Computed values

When TiW2Ir (P4_2/mmc, No. 131) is calculated with TASK, the calculated band gap E_g is 0.00 eV. When Mo3SSe3Te2 (P3m1, No. 156) is calculated with rVV10 (remark: without LO-TO splitting), the ω_max(Γ) is 338 cm⁻¹. When Hg3TeS2 (C2) is calculated with r2SCAN, the frequency of the lowest Γ-point optical mode (negative values denote imaginary frequencies) is 27.26 cm⁻¹. We ran HSE06 on Hf2V2CN3 (Cmmm, No. 65) and found that its D(E) averaged from about 0.2 eV below to about 0.2 eV above E_F is 0.256 states/eV per atom. Experimentally, Fe3Pt (Pm-3m) has a volume of 14.49 Å³/atom (diffraction). When L12 Fe3Pt (Pm-3m) is calculated with HSE06, the mean atomic volume is 13.5 Å³ per atom. We ran PBEsol on AuRh3 (P-6m2, No. 187) and found that its ab-plane electron-phonon resistivity at 300 K is 18.14 μΩ·cm, its ρ_c (phonon-limited, 300 K) is 22.06 μΩ·cm, its electron-phonon coupling parameter is 0.544 and its mean free path l_e of conduction electrons at 300 K is 3.160 nm. We ran TASK on Zn4SbPN6 (Cm, No. 8) and found that its calculated smallest valence-to-conduction band gap at the same k-point is 2.447 eV. We ran HISS on In3GaSe3S (Cm, No. 8) (under uniaxial strain of +1% in the [001] direction) and found that its calculated band gap E_g is 1.64 eV. When GeSi5 (I-4m2, No. 119) (at 3 GPa) is calculated with SCAN0, the calculated smallest valence-to-conduction band gap at the same k-point is 1.914 eV. When AlBN2 (P-4m2, No. 115) ((001) plane strained biaxially by +2%) is calculated with rSCAN, the E(ε) − E(0) is 9.919 meV atom⁻¹ and the average in-plane stress (σ_xx + σ_yy)/2 (tensile > 0) is 10.05 GPa. We ran PET-OMat-S (machine-learned potential) on SrCdBiF (P4/nmm, No. 129) (remark: without LO-TO splitting) and found that its ω_max(Γ) is 212 cm⁻¹. When Rb3CuI2 (Immm, No. 71) is calculated with PBEsol, the formation energy is -0.85 eV atom⁻¹. When CdZn5SSe5 (Cm, No. 8) is calculated with r2SCAN, the bulk modulus B_0 is 64 GPa. When ZnSbP (P3m1, No. 156) is calculated with rVV10, the crystallographic density D_x is 5.626 g/cm³, the average distance from each atom to its closest neighbor is 2.657 angstrom, the lattice constant a is 3.839 angstrom, the lattice constant c is 5.044 angstrom and the average of the 12 shortest interatomic distances from the Zn site is 3.297 angstrom. In experiments on Ba2SnO4 (I4/mmm), the density is 6.4 g/cm³ (nanostructure, experimental, nanocrystalline powder, hydrostatic in toluene). In experiments on unstrained Ba2SnO4 (I4/mmm), a = 4.146, c = 13.29 Å (powder X-ray diffraction). We ran r2SCAN on Ruddlesden-Popper Ba2SnO4 (under uniaxial strain of +1.5% in the [100] direction) and found that its lattice constant c is 13.26 angstrom, its crystallographic density D_x is 6.534 g/cm³, its average distance from each atom to its closest neighbor is 2.234 angstrom, its shortest bond length from Sn to its first coordination sphere is 2.065 angstrom, its maximum first-shell Sn–neighbour separation r_max is 2.112 angstrom and its average lateral strain is -0.341 %. When In2Ga2AsSb3 (Pmm2, No. 25) is calculated with PBEsol, the mean atomic volume is 29.9 Å³ per atom. We ran PBEsol on Li3CeBi2 (P-3m1, No. 164) (biaxially strained by +1.5% in the (10-10) plane, cell otherwise fixed) and found that its maximum local spin moment is 0.967 Bohr magnetons, its E(ε) − E(0) is 3.031 meV atom⁻¹ and its average in-plane stress (σ_xx + σ_yy)/2 (tensile > 0) is 1.361 GPa. We ran SCAN+rVV10 on ordered Hf0.5Zr0.5O2 (Cmmm, No. 65) and found that its mean atomic volume is 12.5 Å³ per atom. We ran r2SCAN on Ba2PtCu (R3m, No. 160) and found that its ab-plane electron-phonon resistivity at 300 K is 33.45 μΩ·cm, its ρ_c (phonon-limited, 300 K) is 39.37 μΩ·cm, its electron-phonon coupling parameter is 0.351 and its mean free path l_e of conduction electrons at 300 K is 6.243 nm. We ran HSE06+D3 on ordered InTe0.5Se0.5 (Cm, No. 8) (under uniaxial strain of +3% in the [010] direction) and found that its calculated band gap E_g is 0.93 eV. We ran PBEsol on Cu3Ir4Ge2 (P-3m1, No. 164) (remark: without LO-TO splitting) and found that its ω_max(Γ) is 251 cm⁻¹. We ran PET-OMAD-S (machine-learned potential) on In2Al4P3As3 (P3m1, No. 156) (biaxially strained by +2% in the (0001) plane, cell otherwise fixed) and found that its E(ε) − E(0) is 9.339 meV atom⁻¹ and its average in-plane stress (σ_xx + σ_yy)/2 (tensile > 0) is 3.060 GPa. When SiF4 (I-43m, No. 217) (at 6 GPa) is calculated with PET-OMat-S+D3(BJ) (machine-learned potential) (remark: without LO-TO splitting), the ω_max(Γ) is 950 cm⁻¹. When TiNbWAl (P4mm, No. 99) is calculated with BEEF-vdW, the frequency of the lowest Γ-point optical mode (negative values denote imaginary frequencies) is 151.6 cm⁻¹. We ran r2SCAN on Sn2SiGe2 (R3m) (at 2 GPa) (remark: without LO-TO splitting) and found that its ω_max(Γ) is 379 cm⁻¹. We ran DD-RSH-CAM on C2F6O3 (P-1) (at 1.5 GPa) and found that its calculated band gap E_g is 12.85 eV. We ran bond-order (force field) on CdZnTe2 (P-4m2) and found that its mean atomic volume is 30.6 Å³ per atom. When Sn2HfSiO6 (R3, No. 146) ((0001) plane strained biaxially by -3%) is calculated with rVV10, the frequency of the lowest Γ-point optical mode (negative values denote imaginary frequencies) is 113.0 cm⁻¹. We ran HSE06 on W2NiAl3 (R-3m) (-4.5% uniaxial strain along [0001], other dimensions held) and found that its frequency of the lowest Γ-point optical mode (negative values denote imaginary frequencies) is 119.5 cm⁻¹. We ran HSE06 on ZrZnSb2 (Amm2, No. 38) (with the lattice vectors of ZrAlSb2) and found that its D(E) averaged from about 0.2 eV below to about 0.2 eV above E_F is 0.506 states/eV per atom. We ran r2SCAN on ordered In0.5Ga0.5N (P3m1, No. 156) (under uniaxial strain of -3% in the [0001] direction, other dimensions fixed) (remark: without LO-TO splitting) and found that its ω_max(Γ) is 691 cm⁻¹. When Zr2Ni2Si (Immm, No. 71) is calculated with HSE06, the D(E) averaged from about 0.2 eV below to about 0.2 eV above E_F is 0.601 states/eV per atom.